First-principles data

LAK predicts that monoclinic ordered Sn0.5Si0.5O2 [Cc] (uniaxially strained by +1.2% along [010]) (remark: doubtful) has a hole mass (harmonic mean over directions) of 3.724 m_e.
GLLB-SC gives a 2D slab of GeBiSbTe4 a computed smallest direct gap of 0.974 eV.
DFT (PBE) predicts that triclinic In2Al2SbPAs2 [P1] (P1 ordered phase, 56% dissimilar pairs) has a volume of 27 Å³/atom.
PET-OMat-S (machine-learned potential) predicts that FeNi3Si8 [Cmmm] (remark: without LO-TO splitting) has a top optical phonon of 384 cm-1.
DFT (PBE) predicts that tetragonal NdFe4Co5Si4 [I4/mcm] has a volume of 12 Å³/atom.
DFT-LDA gives orthorhombic CaHf2O5 [Cmcm] ((001) in-plane biaxial strain of -1.5%) (remark: doubtful) a mean electron mass of 1.88 m_e.
DFT (PBE) gives Hf2Zr3N5 [I4/mmm] (on the lattice of Hf2Ti3N5) a computed band gap of 0.0 eV.
DFT-LDA predicts that rhombohedral RhCo3Pt [R3m] has a net moment of 1.1 μB/atom.
SevenNet-l3i5 (machine-learned potential) predicts that HfSnGe2O8 [Cmm2] (+1.2% biaxial strain in the (010) plane) has an energy relative to the unstrained cell of 5.163 meV/atom and a mean in-plane stress, positive in tension of 5.994 GPa.
DFT (PBE) predicts that tetragonal Mg2VAu5B2 [P4/mbm] has a net moment of 0.0 μB/atom.
rVV10 gives WMo3O12 [Pm] (+0.5% biaxial strain in the (001) plane) a volume of 13 Å³/atom.
DFT (PBEsol) predicts that monoclinic ordered Ga0.5Al1.5O3 [Cm] (uniaxially strained by +1.6% along [001]) has a hole mass (harmonic mean over directions) of 3.229 m_e, an energy relative to the unstrained cell of 1.932 meV/atom and a uniaxial stress, positive in tension of 4.090 GPa.
DFT (PBE) predicts that rhombohedral PbSnSTe [R3m] (at 2 GPa) has a volume of 29 Å³/atom.
DFT-LDA predicts that L10 TiGa has a density of states within about 0.2 eV of the Fermi level of 0.739 states/eV per atom and a mean Fermi velocity of 4.067 10⁵ m/s.
DFT (PBEsol) gives C40 NbSi2 [P6_422] a volume of 14 Å³/atom. Experiment gives it a volume of 14.60 Å³/atom (diffraction).
PET-MAD-S 1.6 (machine-learned potential) predicts that tetragonal AgZn [P4/mmm] (remark: without LO-TO splitting) has a top optical phonon of 153 cm-1.
rigid-ion Morse (force field) predicts that monoclinic SnGe2SiO8 [P2/m] ((001) in-plane biaxial strain of +1%) has an energy relative to the unstrained cell of 2.653 meV/atom and a mean in-plane stress, positive in tension of 4.321 GPa.
PET-OMat-S (machine-learned potential) predicts that orthorhombic Ag5AuSn2 [Amm2] has a lowest optical phonon at the zone centre (negative if imaginary) of 47.90 cm⁻¹.
r²SCAN+D3(BJ) gives tetragonal Zn3S2Te [I-4m2] a computed band gap of 1.7 eV.
SevenNet-0 (machine-learned potential) predicts that monoclinic PtPd4RuSi3 [Pm] has a bulk modulus of 162 GPa.
r2SCAN meta-GGA predicts that tetragonal ScP2S4I [P4/mmm] has a density of states within about 0.2 eV of the Fermi level of 0.269 states/eV per atom.
DFT (PBEsol) gives orthorhombic ZrMoO6 [Pmm2] ((100) in-plane biaxial strain of -2%) a longest distance from Mo to its first shell of neighbours of 1.948 Å and a strain normal to the (100) plane of 0.330 %.
DFT-LDA gives Ga2ScAlO6 [P1] (+0.5% biaxial strain in the (100) plane) a computed smallest direct gap of 3.180 eV.
SevenNet-0 (machine-learned potential) gives tetragonal HfZrNi6B [P4mm] an energy of formation of -0.5 eV/atom.
DFT (PBE) gives monoclinic Sc2Sb2SeTe5 [Pm] (remark: doubtful) a mean electron mass of 1.43 m_e.
MACE-MPA-0 (machine-learned potential) predicts that tetragonal SiNbCN [P4/mmm] has a bulk modulus of 242 GPa.
r2SCAN meta-GGA gives a 2D slab of CPH6F (remark: doubtful) an electron affinity of 1.8 eV.
WC predicts that rhombohedral FePd [R-3m] ((10-10) in-plane biaxial strain of -2%) has a net moment of 1.6 μB/atom. When unstrained Fe0.5Pd0.5 (alloy, Fm-3m) is measured, the saturation moment per atom is 1.604 μB.
DFT-LDA predicts that chalcopyrite MgSiN2 ((001) in-plane biaxial strain of -1.2%) has a volume of 10 Å³/atom.
PET-MAD-S 1.6 (machine-learned potential) predicts that trigonal PbCaSb4O12 [P-31m] (uniaxially strained by -1% along [1-100]) has an energy relative to the unstrained cell of 0.804 meV/atom and a uniaxial stress, positive in tension of -1.778 GPa.
PET-MAD-S 1.6 (machine-learned potential) predicts that trigonal ZrTiTaN3 [P-3m1] (P-3m1 ordered phase, 33% dissimilar pairs) has a bulk modulus of 238 GPa.
DFT-LDA predicts that cubic NiFe [Pm-3m] has a net moment of 1.7 μB/atom. Experiment gives Fe0.5Ni0.5 (alloy, Fm-3m) a saturation moment per atom of 1.69 μB (experimental value quoted from Swartzendruber et al.).